First-principles data

- lanarkite-type Pb2MoO5, uniaxial strain ∥ [010]: +2%: HSE06@PBE calculated band gap 4.0 eV; vs experiment: unstrained Pb2MoO5 (C2/m): band gap = 4.25 eV (single crystal, optical absorption edge)
- Ba2ScNbO6 (space group P4/mmm): DFT-PBEsol calculated band gap 0.6 eV
- Nb3Mo3C4 (space group P4mm), under an applied pressure of 7.5 GPa: DFT-r2SCAN calculated band gap 0.0 eV
- MgGeO2 (space group P4mm): revPBE+D3(BJ) calculated band gap 1.6 eV
- MgCu2Se2 (space group P-4m2), uniaxial strain ∥ [100]: +0.5%: PBE+D3(BJ) calculated band gap 0.0 eV
- cooperite (PtS): MS2 calculated band gap 0.7 eV; vs experiment: optical gap = 0.8 eV (tetragonal, B17, polycrystal)
- Ni3Ag3Bi2 (space group Pm): AM05 calculated band gap 0.0 eV
- MoS2, two-dimensional (2D) nanosheet, uniaxially strained by -1% along a shortest lattice vector: PBE+SOC calculated band gap 1.6 eV
- ordered Mg0.25Cd0.25Zn0.5O (space group Amm2): DFT-PBE calculated band gap 0.7 eV
- ordered ZnS0.25Se0.75 (space group Cc): MS2 calculated band gap 1.8 eV
- SiO2 (space group P6222), (0001) biaxial strain, ε∥ = +2%, ε⊥ = 0: HSE06@PBE calculated band gap 7.2 eV; vs experiment: unstrained SiO2 (hexagonal, P3121): band gap = 8.9 eV (direct)
- MoTiN2 (space group R3m): DFT-PBEsol calculated band gap 0.0 eV
- GaAlN2 (space group P3m1), +1% uniaxial strain along [11-20]: DFT-PBEsol calculated band gap 2.8 eV
- Pb2TiSnO6 (space group Pmm2), biaxial ε∥ = +1%, (001) plane: B3LYP calculated band gap 3.5 eV
- ordered InGa0.5Al0.5O3 (space group P-6m2), biaxial ε∥ = -3%, (0001) plane: HSE06@PBE calculated band gap 3.4 eV
- K2CuNbO4 (space group P-6m2): DFT-PBEsol calculated band gap 0.0 eV
- Ba2ZrSnO6 (space group P4/mmm): HSE06@PBE calculated band gap 4.0 eV; vs experiment: BaZr0.5Sn0.5O3 (alloy, Pm-3m): band gap = 4.2 eV (UV-vis diffuse reflectance at room temperature)
- Sr2ZrGeO6 (space group Fm-3m): DFT-PBEsol calculated band gap 4.3 eV
- LiNO3 (space group R-3c): HSE06@PBE calculated band gap 5.2 eV
- Zr2Fe3Ge (space group P63/mmc): PW91 calculated band gap 0.0 eV
- KTi2TaO6 (space group P4mm), on the lattice of KSc2TaO6: RPBE calculated band gap 0.0 eV
- BaSrHfPbO6 (space group Pmm2): DFT (LDA) calculated band gap 1.3 eV
- ordered Zr0.5Ti0.5Cl4 (space group P2): DFT-HSE06 calculated band gap 3.7 eV
- ordered ZrSe0.5Te1.5 (space group P3m1), lattice parameters set to Mo2SeTe3 values: DFT-HSE06 calculated band gap 0.0 eV
- Si3P4 (space group P63/m), under an applied pressure of 2 GPa: DFT-PBE calculated band gap 0.0 eV
- GaAl5As6 (space group Cm), uniaxial strain ∥ [100]: +2%: HSE06@PBE calculated band gap 1.7 eV
- Cs2CuSbF6 (space group P4/mmm): r²SCAN+rVV10 calculated band gap 0.2 eV
- ordered Ba0.5Ca0.5TiO3 (space group P4mm): DFT-HSE06 calculated band gap 3.2 eV
- orthorhombic ZnSb, uniaxial strain ∥ [100]: -1%: DFT (LDA) calculated band gap 0.0 eV; vs experiment: unstrained ZnSb (orthorhombic, Pbca): band gap = 0.56 eV (0 K)
- W3MoO12 (space group P4/mmm), -2% biaxial strain in the (110) plane: HSE06@PBE calculated band gap 1.8 eV
- CuAu-ordered GaAlAs2 (space group P-4m2), +3% uniaxial strain along [100]: r²SCAN+D4 calculated band gap 1.2 eV
- PbVH8 (space group Amm2): DFT-r2SCAN (remark: not the ground state) calculated band gap 0.0 eV